MgCd2ZnO4 (space group P3m1), -1.5% biaxial strain in the (11-20) plane by AM05 → calculated band-gap energy 0.40 eV
HgInS2 (space group P63/mmc) by r2SCAN → calculated band-gap energy 0.00 eV
Ge3Si (space group C2/m) by GW (G₀W₀@PBE) → calculated band-gap energy 0.81 eV
ordered SnS₀.₂₅Se₁.₇₅ (space group Pm, #6), using the W₄SSe₇ cell parameters by PBE+D3(BJ) → calculated band-gap energy 0.00 eV
InAlO3, sheet, on the lattice of GaAlO3 by HSE06 → calculated band-gap energy 2.11 eV
ZrS₂, 2D form by LDA → calculated band-gap energy 1.08 eV
InSb3Se2Te4, sheet, on the lattice of BiSb3Se2Te4 by HSE06 → calculated band-gap energy 0.91 eV
Ca3Ag3As2P (space group P-6) by AM05 → calculated band-gap energy 0.00 eV
Sn2Zn3SeTe4 (space group Cm) by HSE06@PBE → calculated band-gap energy 0.49 eV
beta-Si₃N₄, +2% isotropic strain within the (0001) plane by HSE06@PBE → calculated band-gap energy 5.74 eV [experiment: unstrained Si3N4 (amorphous): band gap 5.0 eV (approximate value)]
Sn3C2Ge (space group I-4m2) by r2SCAN+D3(BJ) → calculated band-gap energy 0.00 eV
ordered SnS₁.₅Te₀.₅ (space group P3m1, #156), using the Mo₂S₃Te cell parameters by PBE+D3(BJ) → calculated band-gap energy 0.00 eV
ordered Al₀.₅In₀.₅N (space group P3m1, #156) by r2SCAN → calculated band-gap energy 1.38 eV [experiment: Al0.5In0.5N (alloy, wurtzite, P63mc): optical gap 2.56 eV (film, sputtered on sapphire, degenerate n-type 10^20-10^21 cm-3, Burstein-Moss shifted)]
ordered SnS₀.₅Se₁.₅ (space group P3m1, #156) by HSE06 → calculated band-gap energy 1.18 eV
CdHgSeTe (space group R3m), at 3 GPa by HSE06+D3(BJ) → calculated band-gap energy 0.43 eV
ScZn₂CuSe₄ (space group I4̄2m, #121), -3% isotropic strain within the (001) plane by HSE06 → calculated band-gap energy 2.38 eV
BAl₂NP₂ (space group P3m1, #156) by PBE0 (remark: doubtful: the step to a band edge, which was taken from another method's bands, may not hold here) → calculated band-gap energy 1.36 eV
anti-Ruddlesden–Popper Ba₄As₂O by LDA → calculated band-gap energy 0.64 eV
AlBaS₂F (space group P4/mmm, #123) by revPBE → calculated band-gap energy 0.00 eV
Zr₂SSe₂Te (space group Cm, #8) by vdW-DF-C09 → calculated band-gap energy 0.00 eV
InAl2GaO6 (space group R3) by HSE06@PBE → calculated band-gap energy 5.01 eV
MgInAlO4 (space group Imma), +2% uniaxial strain along [001] by HSE06@PBE → calculated band-gap energy 4.29 eV
Ba₂Cs₂Cl₅Br (space group Cmmm, #65) by HSE06@PBE → calculated band-gap energy 5.70 eV
SnSSe (space group P3m1) by r2SCANh → calculated band-gap energy 1.15 eV [experiment: SnSSe (alloy, P-3m1): band gap 1.59 eV (nanostructure, diffuse reflectance)]